First-principles data

| Crystal | Symmetry | System | Theory | Remark | Result | experiment |
|---|---|---|---|---|---|---|
| Cl2Se3 | P2_1/c | - | optB88-vdW | doubtful: it includes the strain energy of another functional's geometry | ΔH_f -0.22 eV per atom | - |
| wurtzite MgTe | P63mc | +2.4% biaxial strain in the (0001) plane | PET-MAD-S 1.6 (machine-learned potential) | - | mean atomic volume 34.8 A^3/atom | unstrained MgTe (P63mc): volume = 33.00 Å³/atom (diffraction) |
| NiAs-type IrSn | P6_3/mmc | - | MACE-MPA-0 (machine-learned potential) | - | mean atomic volume 20.0 A^3/atom | volume = 19.05 Å³/atom (diffraction) |
| PSbTe2Th2 | P-4m2 | - | PBEsol | - | ΔH_f -1.09 eV per atom | - |
| C2SiTi | P6_3mc | on the lattice of ZrSiC2 | PBE | - | average distance from each atom to its closest neighbor 2.028 Å; ⟨d⟩ from the Ti site to its 4 NNs 2.111 Å | - |
| CoSi2 | P6/mmm | - | LDA | doubtful: it includes the strain energy of another functional's geometry | energy per atom referenced to the Cmce structure 836.6 meV per atom | - |
| CuLi | Pm-3m | - | PBEsol | - | calculated density 4.708 g/cc | - |
| Tl2Na3Ag3Se4 | Cm | on the lattice of K2Na3Ag3Se4 | PBE | - | theoretical electronic band gap 1.13 eV | - |
| ordered InTe0.125S0.125Se0.75 | Cm | -0.8% biaxial strain in the (100) plane | PBE+D3(BJ) | - | mean atomic volume 29.4 A^3/atom | - |
| BaCd2P2 | P-3m1 | -0.8% biaxial strain in the (0001) plane | PBE | - | unit-cell edge length a 4.415 Å; lattice constant c 7.639 Å; calculated density 5.460 g/cc; average distance from each atom to its closest neighbor 2.788 Å; shortest Ba–neighbor distance in the first coordination shell 3.255 Å; maximum first-shell bond length around barium 3.255 Å | unstrained BaCd2P2 (P-3m1): a = 4.402 Å (powder, Guinier X-ray diffraction) |
| AuCs2I6Sb | P4/mmm | - | MACE-MPA-0 (machine-learned potential) | - | min. optical phonon freq. at Γ (imag. as negative) 15.74 cm^-1 | - |
| HT-clinoenstatite MgO3Si | - | - | LDA | - | energy per atom referenced to the Pbcn structure 0.920 meV per atom | - |